According to r²SCAN, Ba1 Ge3 Pt1 (space group I4mm) has a lattice constant a of 4.595 Å and a lattice constant c of 10.26 Å. Measurements on it find a = 4.564, c = 10.234 Å (293 K, Guinier powder XRD). At the r²SCAN level, Co2 Fe1 Ni4 Pd1 (space group P-4m2) shows a lattice constant a of 3.616 Å and a lattice constant c of 6.967 Å. At the r²SCAN level, B3 Ga2 N5 (space group Cm) shows a lattice constant a of 9.196 Å, a lattice constant b of 2.780 Å and a lattice constant c of 6.955 Å. According to r²SCAN, Au1 B1 Ba2 Pd6 (space group R-3m) has a lattice constant a of 5.893 Å and a lattice constant c of 19.98 Å. At the GGA-PBEsol level, the Sr_Ba defect in Ba2 Cu2 Nb1 Nd1 O8 (space group P4/mmm) (1 in every 4 substituted) shows a lattice constant a of 3.926 Å, a lattice constant c of 11.70 Å, a mean distance from the doped site to its 12 nearest neighbours of 2.879 Å and a change in volume per atom of -1.150 %. According to r²SCAN, TiWSi (space group Pnma) has a lattice constant a of 6.709 Å, a lattice constant b of 3.365 Å and a lattice constant c of 8.059 Å. At the r²SCAN level, Al1 Ga3 P2 Sb2 (space group Pm) shows a lattice constant a of 6.709 Å, a lattice constant b of 4.082 Å and a lattice constant c of 7.095 Å. At the r²SCAN level, the Ga_In defect in In1 N1 Ti2 (space group R-3m) (1 in every 7 substituted) shows a lattice constant a of 3.054 Å, a lattice constant c of 21.01 Å, a mean distance from the doped site to its 12 nearest neighbours of 2.980 Å and a change in volume per atom of -1.435 %. At the GGA-PBEsol level, the Cd_Al defect in Al1 Fe2 Mn1 (space group I4/mmm) (1 in every 8 substituted) shows a lattice constant a of 3.984 Å, a lattice constant c of 5.621 Å, a mean distance from the doped site to its 8 nearest neighbours of 2.516 Å and a change in volume per atom of 1.840 %. According to r2SCAN+D3(BJ), Br2 N3 S2 V1 (space group P-1) has a lattice constant a of 5.934 Å, a lattice constant b of 7.375 Å and a lattice constant c of 8.014 Å. At the r2SCAN+rVV10 level, W2Mo2S5Te3 (space group P3m1) shows a lattice constant a of 3.300 Å and a lattice constant c of 26.13 Å. According to GGA-PBEsol, Au (space group Im-3m) has a lattice constant a of 3.244 Å. According to GGA-PBEsol, β-Co has a lattice constant a of 3.470 Å. Experimentally, it has a = 3.548 Å (β, fcc, in vacuo). At the GGA-PBEsol level, Fe2 Ni1 Pt1 (space group R-3m) shows a lattice constant a of 2.611 Å, a lattice constant c of 25.08 Å, a density of 12.29 g/cm³, a mean distance to the nearest neighbour of 2.514 Å and a shortest distance between two atoms of 2.482 Å. According to r²SCAN, the W_Zn defect in spinel ZnGa2O4 (1 in every 4 substituted) has a lattice constant a of 8.428 Å, a mean distance from the doped site to its 4 nearest neighbours of 2.040 Å and a change in volume per atom of 3.611 %. According to HSE, Sr substituting for Ca in LiCaCl3 (space group R3c) (1 in 6) has a lattice constant a of 6.737 Å, a lattice constant c of 18.39 Å, a mean distance from the doped site to its 6 nearest neighbours of 2.883 Å and a change in volume per atom of 1.655 %. According to r²SCAN, Sc4GaN5 (space group I4/mmm) has a lattice constant a of 3.166 Å and a lattice constant c of 22.21 Å. According to r²SCAN, the Ga_Sn defect in Ca1 Sn1 Zn1 (space group F-43m) (1 in every 8 substituted) has a lattice constant a of 6.643 Å, a mean distance from the doped site to its 4 nearest neighbours of 2.804 Å and a change in volume per atom of -0.779 %. At the r²SCAN level, Ti2PtNiAl2 (space group P-6m2) shows a lattice constant a of 4.339 Å, a lattice constant c of 5.361 Å, a density of 7.664 g/cm³, a mean distance to the nearest neighbour of 2.545 Å and a shortest distance between two atoms of 2.505 Å. At the r²SCAN level, Ga1 Pd1 Rh1 Zn1 (space group P4mm) shows a lattice constant a of 3.040 Å and a lattice constant c of 5.952 Å. According to r²SCAN, Pt4 Sc1 Sr2 Zn3 (space group P-4m2) has a lattice constant a of 4.242 Å and a lattice constant c of 11.20 Å. At the r²SCAN level, the Si_Sn defect in LN-type ZnSnO3 (1 in every 8 substituted) shows a lattice constant a of 5.226 Å, a lattice constant c of 13.90 Å, a mean distance from the doped site to its 6 nearest neighbours of 1.854 Å and a change in volume per atom of -3.034 %. At the GGA-PBEsol level, Zr substituting for Co in D019 MoCo3 (space group P63/mmc) (1 in 18) shows a lattice constant a of 5.102 Å, a lattice constant c of 4.105 Å, a mean distance from the doped site to its 12 nearest neighbours of 2.626 Å and a change in volume per atom of 4.231 %. According to r²SCAN, the Zr_Sc defect in Cu1 Ga2 Sc1 (space group P4/mmm) (1 in every 8 substituted) has a lattice constant a of 3.998 Å, a lattice constant c of 3.976 Å, a mean distance from the doped site to its 12 nearest neighbours of 2.834 Å and a change in volume per atom of 0.061 %.